| crystal | symmetry | case | theory | result | experimental value |
|---|---|---|---|---|---|
| Tl2ZnF4 | I4/mmm | -2% biaxial strain in the (001) plane | GGA-PBEsol | calculated minimum direct energy gap 3.378 eV | - |
| Sr2ScTaO6 | P4/mmm | in the Ba2ScTaO6 lattice | HSE03 | calculated minimum direct energy gap 2.702 eV | - |
| C6N6S3 | P21/m | - | r²SCAN+D3(BJ) | calculated minimum direct energy gap 1.371 eV | - |
| Ta3N5 | Cmcm | +1% biaxial strain in the (100) plane, other dimensions held | HSE06 hybrid DFT | calculated minimum direct energy gap 2.436 eV | - |
| MgPb3Se4 | P-43m | - | GW (G₀W₀@r²SCAN) | calculated minimum direct energy gap 1.625 eV | - |
| Na2H16SO12 | P-1 | - | vdW-DF-C09 | calculated minimum direct energy gap 5.341 eV | - |
| SrBa2PbTe4 | P2/m | - | WC | calculated minimum direct energy gap 1.745 eV | - |
| CO2 | Pbcn | under an applied pressure of 1 GPa | HSE06+D3 | calculated minimum direct energy gap 8.416 eV | - |
| Cs2Ca2AsSb | P4mm | on the lattice of Cs2Sr2AsSb | GGA-PBEsol | calculated minimum direct energy gap 1.340 eV | - |
| SrNbNO2 | Ima2 | - | rMS-RPBEl | calculated minimum direct energy gap 1.817 eV | SrNbNO2 (perovskite, I4/mcm): band gap 1.8 eV (powder, UV-vis diffuse reflectance spectroscopy) |
| KSnAs | P63mc | +2% biaxial strain in the (10-10) plane, other dimensions held | DFT-LDA | calculated minimum direct energy gap 0.434 eV | - |
| C2H6Cl5TaTe | Cmc2_1 | - | RS-DDH | calculated minimum direct energy gap 3.779 eV | - |
| Rb4HfSe4 | I-42m | biaxially strained by +1.5% in the (001) plane | MGGAC | calculated minimum direct energy gap 3.356 eV | - |
| C4H7BrINS2 | Cc | uniaxially strained by -4.5% along [100], zero transverse strain | M08-HX | calculated minimum direct energy gap 5.963 eV | - |
| CdHg2Zn3Se6 | Pmm2 | - | GW (G₀W₀@r²SCAN) | calculated minimum direct energy gap 1.018 eV; median optical transition energy 5.314 eV | - |
| LaSc3O6 | Imm2 | biaxially strained by +0.5% in the (010) plane | r2SCAN meta-GGA | calculated minimum direct energy gap 4.121 eV | - |